formula; symmetry; case; theory; remark; result; measured
rhombohedral HSbTe3; R-3, #148; in the HAsTe3 lattice; PBEsol; -; "mean distance to the nearest neighbour 2.318 Å; mean distance from the Sb site to its 6 nearest neighbours 2.977 Å"; -
rhombohedral Y2ScGaN4; R-3m, #166; -3% uniaxial strain parallel to [1-100]; mBJ; -; hole mass (harmonic mean over directions) 0.729 m_e; -
rhombohedral ordered Sc0.75In0.25N; R-3m, #166; -; SevenNet-0 (machine-learned potential); -; bulk modulus 177 GPa; -
orthorhombic TaWRe2P4; Amm2, #38; -; revTPSS; -; density of states within about 0.2 eV of the Fermi level 0.489 states/eV per atom; -
tetragonal ZnLaScO4; I4mm, #107; -; PBEsol; -; calculated smallest direct gap 1.464 eV; -
cubic vanadium mononitride (VN); F-43m, #216; -; PBEsol; -; formation energy -1.00 eV per atom; VN (B1, Fm-3m): formation enthalpy = -217.3 kJ/mol
trigonal ScGe2SbSe5; P3m1, #156; -; PBE; doubtful; electron effective mass 0.58 electron masses; -
MnFe2Pt9; P4/mmm; on the lattice of MnFe2Ni9; LDA; -; "density of states within about 0.4 eV of the Fermi level 1.117 states/eV per atom; largest spin moment on one atom 0.008 μB"; -
trigonal NbWS2Se2; P3m1, #156; -; PBE+D3(BJ); -; calculated band gap 0.00 eV; -
tetragonal ReMoO6; P4/nmm, #129; -; PBE; -; volume 13.8 Å³ per atom; -
trigonal TiMo2ReS8; P3m1, #156; +3% biaxial (0001) strain at constant perpendicular cell length; WC; -; calculated band gap 0.00 eV; -
HfSi; Cmmm; -; rSCAN; -; density of states within about 0.2 eV of the Fermi level 0.371 states/eV per atom; -
rhombohedral nickel monoxide (NiO); R-3m, #166; -; PBE; -; volume 9.2 Å³ per atom; NiO (Fm-3m): volume = 9.12 Å³/atom (diffraction)
Cd5S4Se; R3m; -; LAK; -; calculated band gap 1.55 eV; -
TiSTe; -; 2D slab, uniaxial Δa/a0 = +3%, with a the shortest lattice vector; r2SCAN+SOC; doubtful; work function 5.02 eV; -
trigonal ordered Cd0.5Hg0.5Se; P3m1, #156; +1% isotropic strain within the (0001) plane; PBEsol; -; volume 29.2 Å³ per atom; -
tetragonal Cd3S2Se; I4/mmm, #139; -; LDA; -; volume 20.3 Å³ per atom; -
Pb3CdSnS5; I4mm; -; PET-OMAD-S (machine-learned potential); without LO-TO splitting; highest zone-center phonon 262 cm⁻¹; -
trigonal Al2NP; P3m1, #156; -1.2% uniaxial strain parallel to [1-100]; PBE; "doubtful: the k-mesh, or the interpolation on it, may be too coarse; without LO-TO splitting"; highest zone-center phonon 629 cm⁻¹; -
hcp cobalt metal; P63/mmc, #194; -; PBE; -; magnetic moment 1.60 μB per atom; saturation moment per atom = 1.7 μB (0 K)
nitratine (nitrate of soda); R-3c, #167; -; PBE; doubtful; hole mass (harmonic mean over directions) 7.101 m_e; -
trigonal Ni7Ge2Si2; P3m1, #156; -; PBEsol; -; volume 11.6 Å³ per atom; -
monoclinic copper thiochromite (CuCr2S4); C2/m, #12; -; PBE; not the ground state; volume 15.4 Å³ per atom; CuCr2S4 (Fd-3m): volume = 16.88 Å³/atom (diffraction)
rhombohedral GeBiSbTe4; R-3m, #166; P = 4 GPa; rVV10; -; volume 30.5 Å³ per atom; -
cubic Cs2YAgF6; Fm-3m, #225; +1.5% isotropic strain within the (110) plane; PET-MAD-S 1.6 (machine-learned potential); -; volume 20.0 Å³ per atom; -
trigonal InCu2GaO4; P-3m1, #164; -; MACE-MPA-0 (machine-learned potential); -; volume 12.9 Å³ per atom; -
orthorhombic zirconium oxide (ZrO2); Pbcn, #60; -; PBEsol; doubtful: it relaxed to a cell whose proportions differ from the given one's by over 8%; hole mass (harmonic mean over directions) 1.484 m_e; -
WMoSSe3; P3m1; +3% biaxial strain in the (0001) plane; PBE+D3(BJ); doubtful: the gap is so narrow that the bands may be inverted; electron effective mass 0.66 electron masses; -
orthorhombic Mn2PtGa; Pmmm, #47; -; MACE-MPA-0 (machine-learned potential); -; formation energy -0.30 eV per atom; -
rhombohedral B7P3Sb4; R3m, #160; -; PBEsol; -; formation energy 0.18 eV per atom; -
tetragonal Ba2ZrTiO6; P4/mmm, #123; +2% isotropic strain within the (100) plane; rigid-ion Morse (force field); -; volume 14.1 Å³ per atom; -
monoclinic W2Mo2Se7Te; Pm, #6; -; PBE+D3(BJ); -; hole mass (harmonic mean over directions) 0.968 m_e; -